Computed values

HfZrC2 in R-3m, P at the C position (PC), on 1 of 14 sublattice sites / PBEsol / density of states within about 0.4 eV of the Fermi level 0.164 states/eV per atom
HfZr3O8 in Pmm2, neutral Cu interstitial (Cu_i), 24-atom host supercell / PBE / net spin moment of the cell 1 μB / largest spin moment on one atom 0.070 μB
Zn2InAlGa2O8 in Cm / PBE / energy of mixing from Zn2InAl3O8 and Zn2InGa3O8 in the Cm structure -9.013 meV/atom
MoVTe4 in Pmma / rev-vdW-DF2 (remark: doubtful) / density of states within about 0.4 eV of the Fermi level 0.543 states/eV per atom
Au3In in Pmmn, (100) surface, 7.1 Å film / PBE (remark: doubtful: it includes the strain energy of another functional's geometry) / surface energy 0.71 J/m²
Cu4SbAs in P4mm, Ge substituting for As, under +2.25% of biaxial strain in the (001) plane, 1 in 4 / MACE-MPA-0 (machine-learned potential) / substitution energy 0.06 eV
GaAlO3 in Cm / r²SCAN / calculated band gap 3.98 eV [measured: GaAlO3 (alloy, R-3c): band gap 6.45 eV (film, XPS energy-loss onset)]
Hf5ZrC2N4 in Cmmm / PET-MAD-S 1.6 (machine-learned potential) / energy of formation -1.70 eV per atom
sodium selenate (010) in Fddd, 5.2 Å slab / vdW-DF-cx / ionization potential 6.70 eV
BaAl4 (100) in I4/mmm, 4.5 Å slab / PBEsol (remark: doubtful) / density of states within about 0.2 eV of the Fermi level 0.712 states/eV per atom
MnFeCo5Ni in P4/mmm / PBEsol / lattice constant a 3.473 Å / lattice constant c 6.883 Å / density 9.284 g/cm³ / mean distance to the nearest neighbour 2.437 Å / mean distance from Ni to its 12 nearest neighbours 2.458 Å
HfTiTaN3 (11-20) in P3m1, 4.6 Å slab / r²SCAN / density of states within about 0.2 eV of the Fermi level 0.530 states/eV per atom
SnSiO4 in Cmmm, (010) surface, 12.7 Å film / LDA / ionization potential 7.56 eV
HfPtSe2Te2 in Pm / PBE+D3(BJ) / density of states within about 0.2 eV of the Fermi level 0.246 states/eV per atom
AlGa5Se3S3, neutral vacancy on the Ga sublattice (VGa) (next to 1 Al, 2 S and 1 Se) in a sheet, 36-atom cell, μi = μi(pure element) / LDA (remark: doubtful: it includes the strain energy of another functional's geometry) / defect formation energy 2.47 eV
Li2NbBiO6 in R-3, neutral vacancy on the Li sublattice (VLi), 40-atom host supercell / PBE / net spin moment of the cell 1 μB / largest spin moment on one atom 0.170 μB
Sr2MgH6, slab model of the (10-10) surface, roughly 9 angstroms thick, using the ordered phase's crystallographic axes, outermost hydrogen atoms replaced by iodine / r²SCAN / ionization potential 5.45 eV
Li2BaSrB6S12 in P1 / PBE / mean distance from Sr to its 10 nearest neighbours 3.271 Å
SnSi3Ge4 in P3m1, neutral F interstitial (F_i), 32-atom cell, μi = μi(pure element) / PBE (remark: doubtful: it includes the strain energy of another functional's geometry) / defect formation energy -2.62 eV
iridium in Cmcm / LDA / density of states within about 0.4 eV of the Fermi level 1.234 states/eV per atom
Mg4Cd3O7 in C2/m / SevenNet-l3i5 (machine-learned potential) / volume 11.5 Å³ per atom
SnSiGe2 in Pm / LDA / density of states within about 0.4 eV of the Fermi level 0.086 states/eV per atom
TiNbSi4 in Amm2 / PBE / energy of formation -0.49 eV per atom
molybdenum ditelluride, freestanding sheet / HSEsol / calculated band gap 0.00 eV
Cd2Hg2ZnTe5 (11-20) in R3m, 9.3 Å slab / PBE / electron affinity 4.14 eV
PtPdSe2S2 (010) in P21/c, 8.3 Å slab / PBE (remark: doubtful: it includes the strain energy of another functional's geometry) / surface energy 0.39 J/m²
CsRbPt3S4 (110) in Fmm2, 11.0 Å slab / PBE (remark: doubtful: it includes the strain energy of another functional's geometry) / surface energy 0.79 J/m²
Mo3MnAl2 in P4mm / MACE-MPA-0 (machine-learned potential) / energy of formation -0.17 eV per atom
BaZnAsF in P4/nmm / PBEsol / lattice constant a 4.196 Å / lattice constant c 9.399 Å / density 5.953 g/cm³ / mean distance to the nearest neighbour 2.589 Å / shortest distance between two atoms 2.572 Å [measured: a = 4.235, c = 9.543 Å (powder XRD)]
cadmium tin phosphide in R3m, Ag at the Cd position (AgCd), on 1 of 7 sublattice sites / PBE+D3(BJ) / density of states within about 0.4 eV of the Fermi level 0.191 states/eV per atom
B2 NiAl in Pm-3m, (110) surface, 6.1 Å film / PBEsol / work function 4.80 eV [measured: work function 4.81 eV (CsCl structure (B2), (110) face, photoemission low-energy cutoff)]
PdNi5 in C2/m / EAM (force field) / bulk modulus 169 GPa